- Li₄AsH (space group #88): DFT (PBE) mean atomic volume 15.1 Å³ per atom
- P-AuBr, [100] axis strained uniaxially by -4.5%: MACE-MPA-0+D3(BJ) (machine-learned potential) mean atomic volume 27.2 Å³ per atom; vs measured: unstrained AuBr (P42/ncm): volume = 28.02 Å³/atom (diffraction)
- Cs₃BrI₂ (space group #12), under 3 GPa pressure: PBE+D3(BJ) mean atomic volume 39.3 Å³ per atom
- Ru2CoNiSi8 (space group Cm), +1% uniaxial strain along [010]: DFT (PBEsol) mean atomic volume 13.6 Å³ per atom
- ordered Ta₁.₅Nb₀.₅S₅ (space group #99), under 4 GPa pressure: PET-OMat-S (machine-learned potential) mean atomic volume 31.7 Å³ per atom
- TiC (space group #186): DFT (PBE) mean atomic volume 11.9 Å³ per atom; vs measured: TiC (Fm-3m): volume = 10.13 Å³/atom (diffraction)
- Al₆Ru₃Ti (space group #38), under 20 GPa pressure: SevenNet-l3i5 (machine-learned potential) mean atomic volume 12.9 Å³ per atom
- In₂PBi (space group #160), [112̄0] axis strained uniaxially by -1.6%: DFT (PBEsol) mean atomic volume 31.1 Å³ per atom